Calculations on a substitutional Hg impurity at the Zn site (HgZn) in chalcopyrite P2SiZn (1 in every 10 substituted) with HSE06 yield a calculated widest gap near the Fermi level of 2.011 eV and a calculated gap between filled and empty levels of 2.011 eV. As measured, P2SiZn (chalcopyrite, I-42d) has a band gap of 2.1 eV (earlier experiments on single crystals). Calculations on a neutral In vacancy (VIn) (site 1 of 2) in Al4In3N8Sc (C2, No. 5) (supercell of 32 atoms) with DD-r2SCANH (remark: doubtful: the cell, or its vacuum, may be too small for this result) yield a calculated widest gap near the Fermi level of 2.397 eV, a calculated gap between filled and empty levels of 2.397 eV, a net spin moment of the cell of 1 μB and a largest spin moment on one atom of 0.687 μB.